Calculated properties

| Formula | Symmetry | Case | Method | Result | experiment |
|---|---|---|---|---|---|
| trigonal SrB2O3F2 | P31m, No. 157 | - | LDA | directionally averaged hole effective mass (harmonic mean) 1.742 m₀; GH 77.88 GPa; E_VRH 189.5 GPa; stiffness matrix element C11 300.0 GPa; stiffness matrix element C12 82.45 GPa | - |
| monoclinic Nb2ReTe6 | C2/m, No. 12 | - | TM | electronic density of states near the Fermi level (within about 0.2 eV) 0.388 states/eV per atom | - |
| monoclinic C | C2/m, No. 12 | -0.5% axial strain in the [100] direction | r²SCAN | atomic volume 6 Å^3/atom | unstrained C (Fd-3m): volume = 5.67 Å³/atom (diffraction) |
| monoclinic ordered Cd0.4Hg0.6Se0.4Te0.2S0.4 | Pm, No. 6 | - | HSE | calculated min. direct gap 0.225 eV | - |
| monoclinic PtTaNbTe6 | Cm, No. 8 | (001) biaxial strain, ε = +1.5% | r2SCAN+rVV10 | cell length a 13.93 Å; unit-cell parameter b 3.640 Å; unit-cell edge length c 11.28 Å; crystallographic density Dx 8.113 g/cm3; mean nearest-neighbour distance 2.716 Å; shortest Te–neighbor distance in the first coordination shell 2.616 Å | - |
| Mg7MnO8 | P4/mmm | - | mBJ | net magnetic moment μ 0.3 Bohr magnetons per atom | - |
| rhombohedral Co2BiSbO6 | R-3, No. 148 | - | PET-OMat-S (machine-learned potential) | compression modulus 124 GPa | - |
| NbAlMo6 | P4/mmm | - | LDA | electronic density of states near the Fermi level (within about 0.2 eV) 0.875 states/eV per atom | - |